In experiments on MoN (P63mc), the volume is 10.01 Å³/atom (diffraction).
Task: estimate the DFT-PBE result for δ-MoN (space group P6_3mc).
Answer: volume 10 Å³ per atom

In experiments on IrBaO3 (Pm-3m), the volume is 13.79 Å³/atom (diffraction).
Task: estimate the rev-vdW-DF2 result for IrBaO3 (space group Pm-3m).
Answer: volume 13 Å³ per atom